Calculated properties

According to DFT (PBEsol), RuNiGaAl (space group No. 47) has a Poisson's ratio (Hill average) of 0.289, a longitudinal speed of sound in a polycrystal of 6.277 km/s, a transverse speed of sound in a polycrystal of 3.420 km/s and an elastic Debye temperature of 488.7 K.
At the r2SCAN meta-GGA level, ScFe4Au (space group No. 216) shows a density of 9.150 g/cm³, a mean distance to the nearest neighbour of 2.600 Å, a lattice constant a of 6.964 Å and a mean distance from the Sc site to its 16 nearest neighbours of 2.919 Å.
At the DFT (PBEsol) level, MgZrIrCo (space group No. 216) ((110)-plane biaxial strain: -1.5%) shows a lowest optical phonon at the zone centre (negative if imaginary) of 168.6 cm⁻¹.
At the HSE06 hybrid DFT level, TiRuRhMg (space group F-43m) (on the lattice of TiRuRhIn) shows a density of states within about 0.2 eV of the Fermi level of 0.472 states/eV per atom and a mean Fermi velocity of 6.494 10⁵ m/s.
At the PBEsol+SOC level, NbPd2 (space group No. 12) shows a density of states within about 0.4 eV of the Fermi level of 0.631 states/eV per atom.
As measured, unstrained SnO2 (P42/mnm) has a volume of 11.92 Å³/atom (diffraction). According to r2SCAN meta-GGA, rutile SnO2 (space group P42/mnm) (+2.4% biaxial strain in the (110) plane) has a volume of 12.6 Å³/atom.
At the r2SCAN meta-GGA level, SnPb3S8 (space group No. 89) shows an energy of formation of -0.37 eV/atom.
According to r2SCAN meta-GGA, KAlSeTe (space group No. 24) ([010] axis strained uniaxially by +1.2%) has a lattice constant a of 7.299 Å, a lattice constant b of 7.719 Å, a lattice constant c of 9.307 Å, a density of 3.454 g/cm³, a mean distance to the nearest neighbour of 2.698 Å and a shortest distance from Te to its first shell of neighbours of 2.628 Å.
At the DFT-LDA level, CrB-type YSi (space group Cmcm) shows a volume of 20.6 Å³/atom.
According to PET-OMat-S+D3(BJ) (machine-learned potential), ordered GaTe0.5S0.5 (space group No. 160) (under an applied pressure of 2 GPa) has a volume of 24.2 Å³/atom.
At the r2SCAN meta-GGA level, LiSnAs (space group No. 166) ((10-10)-plane biaxial strain: -2%) (remark: without LO-TO splitting) shows a top optical phonon of 351 cm-1.
According to AM05, ordered Mg0.2Cd0.4Zn0.4O (space group No. 160) has a hole mass (harmonic mean over directions) of 0.362 m_e.